Computed values

crystal & space group & case & functional & remark & result & experiment \\
\hline
Cu4 O1 S1 & P-43m & - & MACE-MPA-0 (machine-learned potential) & - & wavenumber of the lowest-lying optical phonon at the Brillouin zone centre (negative if imaginary) -36.84 cm-1 & - \\
L10 iron palladium & - & at 10 GPa & MEAM (force field) & - & wavenumber of the lowest-lying optical phonon at the Brillouin zone centre (negative if imaginary) 147.1 cm-1 & - \\
WS2 & - & sheet, +1% biaxial strain in its plane & DFT-PBE & - & wavenumber of the lowest-lying optical phonon at the Brillouin zone centre (negative if imaginary) 284.1 cm-1 & - \\
rock-salt sodium bromide & - & (001) plane strained biaxially by +1.2% & DFT-PBE & - & wavenumber of the lowest-lying optical phonon at the Brillouin zone centre (negative if imaginary) 113.9 cm-1; average high-frequency dielectric constant 2.814; directionally averaged long-wavelength refractive index 1.678; birefringence (n$_e$ − n$_o$) -0.003 & unstrained NaBr (Fm-3m): refractive index = 1.6412 (at 589.3 nm); unstrained NaBr (NaCl structure, Fm-3m): electronic permittivity = 2.62 (square of refractive index) \\
Se1 Te1 Zn2 & P3m1 & - & DFT (LDA) & - & wavenumber of the lowest-lying optical phonon at the Brillouin zone centre (negative if imaginary) 39.77 cm-1 & - \\
lithium zinc orthophosphate (LiZnPO$_4$) & I-4 & - & PET-OMat-S (machine-learned potential) & - & wavenumber of the lowest-lying optical phonon at the Brillouin zone centre (negative if imaginary) 167.7 cm-1 & - \\
O9 Sn2 Sr3 Zr1 & Pmm2 & - & DFT-r2SCAN & doubtful & wavenumber of the lowest-lying optical phonon at the Brillouin zone centre (negative if imaginary) 42.90 cm-1 & - \\
Ag1 Pt2 Zn1 & P4/mmm & (001) plane strained biaxially by -2% & MACE-MPA-0 (machine-learned potential) & - & wavenumber of the lowest-lying optical phonon at the Brillouin zone centre (negative if imaginary) 90.84 cm-1 & - \\
titanium(IV) oxide (TiO$_2$) & P3$_2$21 & - & DFT-PBE & - & wavenumber of the lowest-lying optical phonon at the Brillouin zone centre (negative if imaginary) 20.42 cm-1; average high-frequency dielectric constant 3.657; directionally averaged long-wavelength refractive index 1.912; birefringence (n$_e$ − n$_o$) 0.036 & TiO2 (anatase, I41/amd): refractive index = 2.5612 (at 589.3 nm); TiO2 (rutile, P42/mnm): electronic permittivity = 7.33 (low temperature), size of the birefringence = 0.287 (mean value) \\
Ge1 O8 Si3 & C2 & - & DFT (LDA) & - & wavenumber of the lowest-lying optical phonon at the Brillouin zone centre (negative if imaginary) 83.05 cm-1 & - \\
Ag1 Cu1 Ge1 O3 & Pmm2 & - & MACE-MPA-0 (machine-learned potential) & - & wavenumber of the lowest-lying optical phonon at the Brillouin zone centre (negative if imaginary) 36.09 cm-1 & - \\
Ca1 Ge1 Hg1 Se3 & P-6 & - & DFT-PBE & - & wavenumber of the lowest-lying optical phonon at the Brillouin zone centre (negative if imaginary) 30.47 cm-1 & - \\
Au4 Be1 S6 & R-3m & - & MACE-MPA-0 (machine-learned potential) & - & wavenumber of the lowest-lying optical phonon at the Brillouin zone centre (negative if imaginary) -200.0 cm-1 & - \\
hafnium(IV) sulfide (HfS$_2$) & Pa-3 & - & DFT-PBE & - & wavenumber of the lowest-lying optical phonon at the Brillouin zone centre (negative if imaginary) -73.66 cm-1 & - \\
wurtzite gallium mononitride & P6$_3$mc & (0001) plane strained biaxially by +1.5% & DFT-PBE & - & wavenumber of the lowest-lying optical phonon at the Brillouin zone centre (negative if imaginary) 137.9 cm-1; average high-frequency dielectric constant 6.167; directionally averaged long-wavelength refractive index 2.483 & unstrained GaN (hexagonal, P63mc): electronic permittivity = 5.35 (298 K), refractive index = 2.4 \\
Al4TeSe2S & P3m1 & - & SevenNet-0+D3(BJ) (machine-learned potential) & - & wavenumber of the lowest-lying optical phonon at the Brillouin zone centre (negative if imaginary) 21.94 cm-1 & - \\